Computed values

With r²SCAN, we obtain for Mg3Pt17Ga4 (Pmmm) a bulk modulus of 214 GPa.
Calculations on GaSiTe (R-3m) with r2SCAN+rVV10 yield a binding energy of a hydrogen-like donor of 33.0 meV, an orbital radius of a hydrogen-like donor of 20.5 Å and a static permittivity that screens a point charge of 10.5.
Calculations on Cu2HgIn2S5 (Cm) with r²SCAN yield a density of 5.39 g/cm³, an energy above competing phases of 13 meV/atom and a cohesive energy of 3.33 eV/atom.
Calculations on Sc8Ti7N14 (P-1) with r²SCAN yield a bulk modulus of 226 GPa.
With r2SCAN+U, we obtain for rutile TiO2 (P42/mnm) a volume of 10.4 Å³ per atom. In experiments on TiO2 (P42/mnm), the volume is 10.38 Å³/atom (diffraction).
Calculations on the (001) surface plane of Co3NiPt5 (C2) with r²SCAN yield a surface energy of 1.59 J/m².
With r²SCAN, we obtain for the (221) surface plane of ZrInAl2 (P4/mmm) a surface energy of 1.02 J/m².
Calculations on silver sulphide (Cmcm) with r2SCAN+rVV10 yield a formation energy of -0.11 eV per atom. In the lab, Ag2S (α orthorhombic, P21/c) shows a formation enthalpy of -32.59 kJ/mol (298.15 K).